DFT results

compound  symmetry  system  method  remark  result  observed
monoclinic Hf2Ta3VC6 (100)  C2/m  4.7 Å thick layer  DFT (PBEsol)  -  mean density of states in a window of roughly ±0.2 eV centred on EF 0.662 states/eV per atom  -
triclinic HMnCl3  P-1  neutral V_Mn, supercell of 30 atoms  rVV10  not the ground state  calculated maximum bandgap in the neighbourhood of the Fermi energy 0.559 eV; calculated energy gap between occupied and unoccupied states 0.000 eV  -
monoclinic Ti8N3O2 (110)  C2/m  5.0 Å thick layer  DFT (PBEsol)  -  mean density of states in a window of roughly ±0.2 eV centred on EF 0.937 states/eV per atom  -
monoclinic In2SbSe  C2/m  -  BEEF-vdW  -  mean density of states in a window of roughly ±0.4 eV centred on EF 0.374 states/eV per atom  -
SrScPt2Ga2  P-3m1  (11-20) surface, 8.8 Å film  r2SCAN+SOC  -  mean density of states in a window of roughly ±0.2 eV centred on EF 0.618 states/eV per atom  -
C40 CrSi2  P6222  Zn_Si, 1 in every 18 substituted  DFT (PBEsol)  doubtful  energy of substitution 1.07 eV  -
Ga2TeSe  P3m1  -  DFT-LDA  -  electron effective mass 0.11 m₀  -
FrMnO6At  P312  neutral Fr interstitial, 27-atom cell  PBE0  not the ground state  calculated energy gap between occupied and unoccupied states 0.038 eV; net spin magnetization integrated over the cell 8 μ_B; largest atomic spin magnetic moment 2.658 μ_B  -
orthorhombic Co3PdZr2Si4  C222  -  r2SCAN meta-GGA  -  average distance d_avg from Pd to the 4 nearest atoms 2.349 Å  -
AgCu2  I4/mmm  -  EAM (force field)  -  mean atomic volume 13.7 Å³/atom  -
orthorhombic Ba2SiO4  Pnma  -  r2SCAN+D3(BJ)-ATM  -  calculated maximum bandgap in the neighbourhood of the Fermi energy 5.433 eV; calculated energy gap between occupied and unoccupied states 5.433 eV  -
AgCu3In  P-1  neutral Cu vacancy (site 3 of 4), 30-atom cell  HSE06 hybrid DFT  -  mean density of states in a window of roughly ±0.4 eV centred on EF 0.240 states/eV per atom  -
Ta4WSe10  -  Bi substituting for Ta (site 4 of 4) in a sheet, 1 in 8  vdW-DF2  -  mean density of states in a window of roughly ±0.4 eV centred on EF 0.465 states/eV per atom  -
KAuI4  P21/c  (001) surface, 20.3 Å film  vdW-DF-cx  -  EA 4.74 eV  -
TiNiGe2  P4/nmm  (100) surface, 5.5 Å film  HSE06 hybrid DFT  -  mean density of states in a window of roughly ±0.2 eV centred on EF 0.489 states/eV per atom  -
tetragonal V2MoGe2  P4/mbm  -  PET-OMat-S (machine-learned potential)  -  mean atomic volume 14.6 Å³/atom  -
hexagonal MgCu6Al  P-6m2  Zn_Al, 1 in every 6 substituted  DFT (PBEsol)  -  energy of substitution 0.58 eV  -
tetragonal La4Cu2O  I4/mmm  F_O, 1 in every 5 substituted  HSE06 hybrid DFT  -  mean density of states in a window of roughly ±0.4 eV centred on EF 0.668 states/eV per atom  -
orthorhombic YSO  Cmce  -  HSE06 hybrid DFT  -  mean atomic volume 16.5 Å³/atom  -
tetragonal Y2Sb  I4/mmm  Bi_Sb, 1 in every 10 substituted  HSE06 hybrid DFT  -  mean density of states in a window of roughly ±0.4 eV centred on EF 0.836 states/eV per atom  -
trigonal Ir2BiO6 (11-20)  P-31m  7.9 Å thick layer  r2SCAN meta-GGA  not the ground state  mean density of states in a window of roughly ±0.2 eV centred on EF 0.375 states/eV per atom; spin polarization around the Fermi energy -13.44 %; largest atomic spin magnetic moment 0.472 μ_B  -
monoclinic Pt4S3Se3Te2  Cm  2D slab, 2-layer  rVV10  -  cleavage energy Ecl 0.59 J m⁻²  -
V2Pt3  I4/mmm  (110) surface, 3.8 Å film  HSE06 hybrid DFT  doubtful: it includes the strain energy of another functional's geometry  specific surface energy 2.61 J m⁻²  -
monoclinic VSb2Se4  C2/m  neutral v_Sb (site 1 of 2), vs. pure elements, 28 atoms/cell  PET-OMat-S (machine-learned potential)  doubtful: it includes the strain energy of another functional's geometry  formation energy E_f -0.16 eV  -
tetragonal Ti3ZnAl2 (110)  P4/mmm  7.9 Å thick layer  vdW-DF2  -  mean density of states in a window of roughly ±0.2 eV centred on EF 1.208 states/eV per atom  -
In3P2As  P63mc  -  HSE06 hybrid DFT  -  ΔHf -0.33 eV atom⁻¹  -
trigonal Ba3Nb2TiO9  P-3m1  neutral Ti_Nb, vs. pure elements, 30 atoms/cell  r2SCAN meta-GGA  -  formation energy E_f -1.50 eV  -
tetragonal NpOS  P4/nmm  -  DFT (PBEsol)  -  mean atomic volume 15.4 Å³/atom  volume = 16.23 Å³/atom (diffraction)
tetragonal Ca2PdIn  P4/mmm  neutral V_Ca, supercell of 32 atoms  vdW-DF-cx  -  mean density of states in a window of roughly ±0.4 eV centred on EF 0.485 states/eV per atom  -
monoclinic Fe5Rh (100)  C2/m  17.2 Å thick layer  r2SCAN+rVV10  -  total magnetic moment per atom 2.55 μB per atom  -
orthorhombic BaZnInGa2 (100)  Imm2  11.3 Å thick layer  r2SCAN+SOC  doubtful  mean density of states in a window of roughly ±0.2 eV centred on EF 0.417 states/eV per atom  -
monoclinic NbW2Mo2S10  Cm  2D slab, 2-layer  DFT-LDA  -  mean density of states in a window of roughly ±0.2 eV centred on EF 0.254 states/eV per atom  -